Formula & Symmetry & Case & experimental value & Functional & Remark & Result \\
\hline
monoclinic GeSiN$_2$O & P2$_1$ & +2.4% biaxial strain in the (001) plane & - & DFT-LDA & - & atomic volume 13.1 Å^3/atom \\
orthorhombic NiPtCo$_2$Fe$_4$ & Amm2 & - & - & PET-OMat-S (machine-learned potential) & without LO-TO splitting & maximum zone-center phonon frequency (no LO-TO splitting) 272 cm^-1 \\
rhombohedral LaRbF$_4$ & R$\bar{3}$m & -0.8% biaxial strain in the (0001) plane & unstrained LaRbF4 (Pnma): volume 16.84 Å³/atom (295 K, diffraction) & optB88-vdW & - & atomic volume 19.0 Å^3/atom \\
monoclinic AlGa$_2$InO$_6$ & Cm & - & - & GGA-PBE & - & atomic volume 11.7 Å^3/atom \\